DFT results

Calculations on InRhF6 in R-3 with the RPA on formation and cohesion (on r²SCAN's orbitals) (remark: from fcc In) yield an energy of formation from the elements within the RPA of -2.14 eV/atom. In experiments on KSb (P21/c), the formation enthalpy is -83 kJ/mol (298 K, thermochemical tables). Calculations on KSb in P21/c, No. 14 with the RPA on formation and cohesion (on r²SCAN's orbitals) yield an energy of formation from the elements within the RPA of -0.52 eV/atom. Calculations on Ba2Sn in Fm-3m, No. 225 with the RPA on formation and cohesion (on r²SCAN's orbitals) (remark: from white Sn) yield an energy of formation from the elements within the RPA of -0.67 eV/atom. Calculations on Os2TaAl in Fm-3m, No. 225 with the RPA on formation and cohesion (on r²SCAN's orbitals) yield an energy of formation from the elements within the RPA of -0.58 eV/atom and a cohesive energy E_coh from ACFDT-RPA of 7.75 eV/atom. As measured, Sc2S3 (Fddd) has a formation enthalpy of -2.4284 eV/atom (298 K) and a cohesive energy of 5.71 eV per atom (heats of formation). With the RPA on formation and cohesion (on r²SCAN's orbitals), we obtain for Sc2S3 in R-3, No. 148 an energy of formation from the elements within the RPA of -2.15 eV/atom and a cohesive energy E_coh from ACFDT-RPA of 5.37 eV/atom. Calculations on BaSrIn4 in P-6m2, No. 187 with the RPA on formation and cohesion (on r²SCAN's orbitals) (remark: from fcc In) yield an energy of formation from the elements within the RPA of -0.53 eV/atom. Calculations on Mn2Cu in I4/mmm, No. 139 with the RPA on formation and cohesion (on r²SCAN's orbitals) (remark: from α-Mn) yield an energy of formation from the elements within the RPA of -0.13 eV/atom. In the lab, SrBr2 (P4/n) shows a formation enthalpy of -716 kJ/mol (298 K) and a cohesive energy of 264.7 kcal/mol. With the RPA on formation and cohesion (on r²SCAN's orbitals), we obtain for SrBr2 in P42/mnm an energy of formation from the elements within the RPA of -2.41 eV/atom and a cohesive energy E_coh from ACFDT-RPA of 3.69 eV/atom. With the RPA on formation and cohesion (on r²SCAN's orbitals), we obtain for TiMnSi in Pnma, No. 62 (remark: from hcp Ti and α-Mn) an energy of formation from the elements within the RPA of -0.58 eV/atom. Calculations on B6S in R-3m, No. 166 with the RPA on formation and cohesion (on r²SCAN's orbitals) yield an energy of formation from the elements within the RPA of -0.29 eV/atom and a cohesive energy E_coh from ACFDT-RPA of 5.47 eV/atom. Calculations on Li2CdSn in Fm-3m with the RPA on formation and cohesion (on r²SCAN's orbitals) (remark: from white Sn) yield an energy of formation from the elements within the RPA of -0.33 eV/atom. With the RPA on formation and cohesion (on r²SCAN's orbitals), we obtain for Cu2AuGe in Pmmn an energy of formation from the elements within the RPA of 0.02 eV/atom and a cohesive energy E_coh from ACFDT-RPA of 3.40 eV/atom.